DFT results

Crystal	Space group	System	Functional	Remark	Result	measured
Cs6OSe2	P-3m1	at the lattice parameters of Cs6OPo2	r²SCAN	without LO-TO splitting	highest zone-center phonon 211 cm-1	-
NbCu2Al3	P4/mmm	-	TM	-	calculated band gap 0.00 eV	-
IBr	Cmcm	-	optB88-vdW	doubtful: it relaxed to a cell whose proportions differ from the given one's by over 8%	lowest optical phonon at the zone centre (negative if imaginary) 30.03 cm⁻¹	-
Pd5Sn	C2/m	(010)-plane biaxial strain: -1.5%	HSE06	-	calculated band gap 0.00 eV	-
YScZnAg	F-43m	-	LDA	-	volume 19.9 Å³/atom	-
Nb4N5	I4/m	(001)-plane biaxial strain: -1.6%	r²SCAN	-	volume 11.0 Å³/atom	unstrained Nb4N5 (I4/m): volume = 11.28 Å³/atom (diffraction)
LaAgMg3In2	P-4m2	-	WC	-	formation energy -0.25 eV/atom	-
HfVGa	P4/nmm	-	r²SCAN	-	volume 16.7 Å³/atom	-